DFT results

When WSe2 (2H, P63/mmc) at ambient pressure is measured, the band gap is 1.3 eV (time-resolved ARPES).
Q: What does GW (G0W0 from LDA) give for 2H-tungsten diselenide (P = 4 GPa) (remark: doubtful)?
A: The computed VBM–CBM gap is 1.1 eV.

As measured, Si (Fd-3m) has a band gap of 1.12 eV (adamantine, 300 K).
Task: estimate the PBEsol0 result for silicon-I.
Answer: computed VBM–CBM gap 1.8 eV

Experimentally, SrB6 (Pm-3m) has a band gap of 1.15 eV (cubic hexaboride, single crystal, ARPES).
Task: estimate the SCAN result for strontium hexaboride (SrB6) [Pm-3m].
Answer: computed VBM–CBM gap 0.0 eV

Task: estimate the PBE result for InB2AsBi2 [Cm].
Answer: computed VBM–CBM gap 0.0 eV

Task: estimate the HSE03 result for B2 N1 P1 [R3m] (biaxially strained by +2% in the (0001) plane, cell otherwise fixed).
Answer: computed VBM–CBM gap 1.0 eV

Q: What does LDA give for Y2Sc4InN7 [Cm] (-1.5% uniaxial strain along [100])?
A: The computed VBM–CBM gap is 0.4 eV.

Q: What does GW (G0W0 from PBEsol) give for sodium metaphosphate (NaPO3) [R3m] (in the unit cell of AgPO3)?
A: The computed VBM–CBM gap is 5.7 eV.

Q: What does HSE06@PBE give for Bi2 Cl8 S2 Zn3 [C2/m]?
A: The computed VBM–CBM gap is 3.7 eV.